Crystal & Symmetry & Case & Theory & Remark & Result & experiment \\
\hline
Ti2Au2N & P-3m1 & (0001) surface & r2SCAN & - & specific surface energy 0.98 J m⁻² & - \\
Fe$_2$Co$_4$SiAs & P4/mmm, no. 123 & - & r2SCAN & - & calculated E$_{gap}$ 0.00 eV & - \\
KY$_2$InSe$_4$ & P2/m, no. 10 & - & r2SCAN+rVV10 & - & rigidity modulus 26 GPa; Young's modulus (Y) 66 GPa & - \\
RhTa$_7$Nb$_7$ReO$_{40}$ & P1, no. 1 & - & r2SCANh & - & net magnetic moment μ 0.00 μB/atom & - \\
SrPd$_3$S$_4$ & Pm$\bar{3}$n, no. 223 & - & r2SCAN & - & bulk modulus B 100 GPa & - \\
NiSe6I2 & P-1 & - & r2SCAN+rVV10 & - & density 5.23 g/cm³; formation energy with respect to competing phases 53 meV/atom; cohesive energy E$_c$ 2.74 eV/atom & - \\
Zn$_{16}$GaZr$_{18}$N$_{36}$ & P3m1, no. 156 & - & r2SCAN & - & mean atomic volume 12.4 Å³/atom & - \\
(02$\bar{2}$1) CuZn$_2$Al$_3$O$_8$ surface & R$\bar{3}$m, no. 166 & - & r2SCAN & may be polar & specific surface energy 1.74 J m⁻² & - \\
IrSn4 & P3121 & - & r2SCAN & - & mean atomic volume 23.3 Å³/atom & IrSn4 (I41/acd): volume = 22.66 Å³/atom (diffraction) \\
Ca$_2$As$_2$O$_7$ & P$\bar{1}$, no. 2 & - & r2SCAN & - & density 3.97 g/cm³; formation energy with respect to competing phases -11 meV/atom; cohesive energy E$_c$ 4.99 eV/atom & - \\
Sr$_{10}$Co$_4$N$_9$ & P4/n, no. 85 & - & r2SCAN & the magnetic order is undecided & net magnetic moment μ 0.09 μB/atom & - \\
wurtzite ZnS & - & - & the study of doping limits (r2SCAN, against HSE06's band edges) & - & p-type dopability limit above the valence band edge -0.44 eV; CBM energy minus n-type Fermi-level pinning energy 0.20 eV & - \\